Q: What does DFT-r2SCAN give for a (0 1 0)-oriented Ga2AlI5 surface (space group P21/c) (against: Si)?
A: The semilocal ionisation energy is 6.06 eV and the semilocal electron affinity is 2.97 eV.

Q: What does r²SCAN+rVV10, averaged at 300 K give for sodium hexafluoroplumbate (space group Immm)?
A: The mean hole mass is 4.31 mₑ.

Task: estimate the DFT-r2SCAN result for EuSiF6 (space group R-3m).
Answer: mean surface energy of the equilibrium shape 0.39 J/m², share of the equilibrium shape on its main form of face 74 %, flatness of the equilibrium shape 1, elongation of the equilibrium shape 2.02, sphericity of the equilibrium shape 0.85 and formation energy of a 5 nm particle -3.707 eV per atom

Task: estimate the r²SCAN+rVV10 result for EuSn2Sb2 (space group P-3m1).
Answer: volume 33.2 Å³/atom

Q: What does DFT-r2SCAN give for CoRhO3 (space group R-3)?
A: The volume is 9.5 Å³/atom.

Q: What does DFT-r2SCAN give for Sn2Nb3S6 (space group P-62m)?
A: The density is 5.06 g/cm³, the energy above competing phases is 5 meV/atom, the cohesive energy is 5.03 eV/atom and the states at Fermi level is 0.29 per eV per atom.

Q: What does DFT-r2SCAN give for La2Ni3 (space group Cmce)?
A: The volume is 18.9 Å³/atom.
In experiments on it, the volume is 19.68 Å³/atom (diffraction).

Q: What does our DFT code (r²SCAN) give for BAs, doped with 10^18.75 cm⁻³ Be, grown at 900 °C with anion share 1 (remark: an upper limit)?
A: The log10 of the compensating charge per cm³ is 12.

Task: estimate the r²SCAN+rVV10 result for LiBaPt (space group P4/nmm).
Answer: magnetic moment 0.00 μB/atom

Q: What does DFT-r2SCAN give for BaAcTe2 (space group R-3m)?
A: The density is 6.38 g/cm³, the energy above competing phases is 1 meV/atom, the cohesive energy is 4.46 eV/atom and the states at Fermi level is 0.45 per eV per atom.

Task: estimate the DD-RSH-CAM result for CdAlCl4 (space group P-1).
Answer: theoretical band gap by DD-RSH-CAM 5.26 eV

Q: What does DFT-r2SCAN give for La3ScO6 (space group Ia-3)?
A: The density is 5.58 g/cm³, the energy above competing phases is 118 meV/atom and the cohesive energy is 6.92 eV/atom.

Task: estimate the r²SCAN+rVV10 result for a (1 0 0)-oriented HgZn2F6 surface (space group Pnma).
Answer: semilocal ionisation energy 7.76 eV and semilocal electron affinity 5.29 eV

Q: What does VASP (PBEsol) give for Pd3Sn (L12) at Sn richness 0?
A: The share of the leading facets is 61.9 %.

Q: What does r²SCAN+rVV10 give for Li2PbZnO4 (space group I-4)?
A: The formation energy is -1.59 eV/atom.

Q: What does our DFT code (r²SCAN) give for MoTe2:Nb ([Nb] = 10^20.51 cm⁻³, growth temperature 800 °C, anion share 0.7) (remark: an upper limit)?
A: The log10 of the compensating charge per cm³ is 12.

Task: estimate the RPBE result for a (11-21)-oriented LaPtIn surface (space group P-62m).
Answer: adsorption energy of OH by RPBE -1.41 eV

Task: estimate the effective-mass theory with HSE06 parameters and dopant level, in ionisation statistics result for strained Si (ε = +0.35%) with Al concentration 1×10¹⁵ cm⁻³.
Answer: freeze-out temperature 80.2 K

Task: estimate the DFT-r2SCAN result for cubic rubidium cadmium fluoride.
Answer: density 4.92 g/cm³ and cohesive energy 3.60 eV/atom
When it is measured, the density is 4.971 g/cm³ (perovskite (cubic), 298 K, X-ray).

Q: What does r²SCAN+rVV10 give for the (331) surface of LiScAu2 (space group Fm-3m)?
A: The surface energy is 1.31 J/m2.

Q: What does r²SCAN+U give for LiCrGeO4 (space group P2/m)?
A: The formation energy is -2.09 eV/atom.

Q: What does DFT-r2SCAN give for RbSrPd4 (space group F-43m)?
A: The volume is 20.5 Å³/atom.

Q: What does VASP (PBEsol with hybrid band edges) give for ZnTe-based alloy (ZnSe fraction: 10%, dopant: N, doping level: 10^16/cm³, growth temp.: 1000 °C, anion share: 0.4)?
A: The log10 of the holes per cm³ is 17.10, the log10 of the compensating charge per cm³ is 14.37 and the supersaturation is -0.222 eV.

Task: estimate the HSE06+D3 result for defect chalcopyrite zinc indium telluride.
Answer: volume 31.9 Å³/atom

Task: estimate the DFT-r2SCAN result for LuIr4B4 (space group I41/acd).
Answer: volume 11.8 Å³/atom

Task: estimate the DFT-r2SCAN result for ScRe2BC (space group Cmcm).
Answer: formation energy -0.45 eV/atom

Task: estimate the DFT-r2SCAN result for the (11-21) surface of RbAu5 (space group P6/mmm).
Answer: surface energy 0.68 J/m2

Q: What does vdW-DF3-opt2 give for Cs3I2 (space group R-3m)?
A: The formation energy is -1.23 eV/atom.

Q: What does r²SCAN+rVV10, against HSE06's band edges give for H_i in Cs2AgRhCl6 (space group Fm-3m)?
A: The defect's donor level, below the conduction-band bottom is 0.46 eV, the defect's acceptor level, above the valence-band top is 1.98 eV and the defect's deepest level, from the nearer band edge is 0.46 eV.

Task: estimate the DFT-r2SCAN result for DyCo2B2 (space group I4/mmm).
Answer: density 8.61 g/cm³, energy above competing phases -45 meV/atom and states at Fermi level 0.28 per eV per atom

Q: What does r²SCAN, of the electrons alone give for potassium bifluoride (space group Pa-3)?
A: The refractive index is 1.323 and the birefringence is 0.000.
In experiments on KHF2 (I4/mcm), the refractive index is 1.327 (at 589 nm, least principal value).

Q: What does DFT-r2SCAN give for BaRu2Ge2 (space group I4/mmm)?
A: The volume is 21.3 Å³/atom.